* half-Heusler yttrium platinum bismuthide: PET-OMat-S (machine-learned potential) mean atomic volume 25.6 Å3/atom
* orthorhombic ZnSiO3 (zinc metasilicate) (space group No. 72): PBE (remark: doubtful: it includes the strain energy of another functional's geometry) ΔE (vs. Cm phase) -284.9 meV atom⁻¹
* orthorhombic Cd3SeTe2 (space group No. 44), biaxial ε∥ = +0.75%, (001) plane: PBEsol mean atomic volume 32.2 Å3/atom
* tetragonal CaFeCO2 (space group No. 123): LAK magnetic moment 0.38 μ_B/atom
* orthorhombic Ta2W3Ge2Si8 (space group No. 42), biaxial ε∥ = +3%, (001) plane: r2SCAN+SOC average DOS within approximately ±0.4 eV of the Fermi level 0.241 states/eV per atom
* monoclinic WSSe (space group No. 8), +1.5% [010] uniaxial strain: rev-vdW-DF2 calculated minimum direct band gap 1.421 eV [measured: WSSe (alloy, P63/mmc): optical gap = 1.77 eV (1 layer, micro-photoluminescence peak)]
* rhombohedral TlNiO3 (thallium nickelate) (space group No. 161): LDA magnetic moment 0.00 μ_B/atom
* AlSb (aluminum antimonide), biaxial ε∥ = +1%, (001) plane: SCAN (remark: doubtful: the result may have an error that comes from the set-up or the analysis) conduction-band effective mass 0.33 m₀ [measured: unstrained AlSb (F-43m): electron mass = 0.3 m_e (mean value)]